Simulation summary

| Crystal | Symmetry | Theory | Cell volume per atom [Å^3/atom] | measured |
|---|---|---|---|---|
| PdAlSn | F-43m | HSE03 | 20 | - |
| ZnTe | R3m | BLYP | 32 | ZnTe (F-43m): volume = 28.22 Å³/atom (diffraction) |
| Mg3ScAg4 | P4/mmm | LDA | 17 | - |
| MgHgSi2P4 | I-4 | WC | 21 | - |